{"compound": "C2N4Si", "space_group": "Pn-3m", "system": "biaxial ε_∥ = +1%, (001) plane", "method": "PBEsol", "cell volume per atom [Å3/atom]": 21.2}
{"compound": "AsBMnO", "space_group": "Pmc21", "system": "6 GPa", "method": "PBEsol", "cell volume per atom [Å3/atom]": 12.1}
{"compound": "Pd2Pt6Si", "space_group": "Immm", "system": "ε_[010] = -0.5%, uniaxial", "method": "PET-MAD-S 1.6 (machine-learned potential)", "cell volume per atom [Å3/atom]": 14.9}
{"compound": "BrCuI", "space_group": "Cmc21", "system": "4 GPa", "method": "rev-vdW-DF2", "cell volume per atom [Å3/atom]": 23.3}
{"compound": "Ag2Cu2O3", "space_group": "I41/amd", "system": "3 GPa", "experiment": "Ag2Cu2O3 (I41/amd) at ambient pressure: volume = 13.22 Å³/atom (diffraction)", "method": "PBEsol", "remark": "doubtful", "cell volume per atom [Å3/atom]": 12.7}
{"compound": "CsNiF3", "space_group": "Pm-3m", "experiment": "CsNiF3 (P63/mmc): volume = 17.60 Å³/atom (diffraction)", "method": "PBEsol", "cell volume per atom [Å3/atom]": 14.2}
{"compound": "CaGdSSe", "space_group": "P4mm", "method": "HISS", "remark": "not the ground state", "cell volume per atom [Å3/atom]": 23.6}
{"compound": "CaCdOS", "space_group": "P63mc", "system": "ε_[0001] = +0.5%, uniaxial", "method": "PET-MAD-S 1.6+D3(BJ) (machine-learned potential)", "cell volume per atom [Å3/atom]": 19.2}
{"compound": "CHfNW", "space_group": "P3m1", "method": "r2SCAN", "cell volume per atom [Å3/atom]": 11.4}
{"compound": "RuSn2", "space_group": "I4/mcm", "experiment": "volume = 19.37 Å³/atom (diffraction)", "method": "r2SCAN", "cell volume per atom [Å3/atom]": 19.6}
{"compound": "Fe13Ni", "space_group": "Amm2", "system": "biaxial ε_∥ = -0.75%, (100) plane", "method": "r2SCAN", "remark": "doubtful: it relaxed to a cell whose proportions differ from the given one's by over 8%", "cell volume per atom [Å3/atom]": 11.9}
{"compound": "C5Nb2Ta2Ti", "space_group": "R3m", "system": "2 GPa", "method": "PBEsol", "cell volume per atom [Å3/atom]": 10.7}
{"compound": "carbon ditelluride (CTe2)", "space_group": "P42/mnm", "method": "PBEsol+D3", "cell volume per atom [Å3/atom]": 32.1}
{"compound": "CsInTe2", "space_group": "Ama2", "experiment": "CsInTe2 (C2/c): volume = 42.56 Å³/atom (293 K, diffraction)", "method": "HSE06", "cell volume per atom [Å3/atom]": 52.4}
{"compound": "chalcopyrite silver gallium sulfide", "system": "biaxial ε_∥ = +3.6%, (100) plane", "experiment": "unstrained AgGaS2 (I-42d): volume = 21.15 Å³/atom (diffraction)", "method": "SCAN", "cell volume per atom [Å3/atom]": 21.8}
{"compound": "BiSbSe2Te", "space_group": "P3m1", "method": "r²SCAN+D3(BJ)", "cell volume per atom [Å3/atom]": 30.4}